C3H10Br3NSn (P21): calculated and measured properties

### Volume
| source | value | notes |
|---|---|---|
| r2SCAN+rVV10 | 13.47 Å³/atom | calculated |
| expt. | 14.41 Å³/atom | diffraction |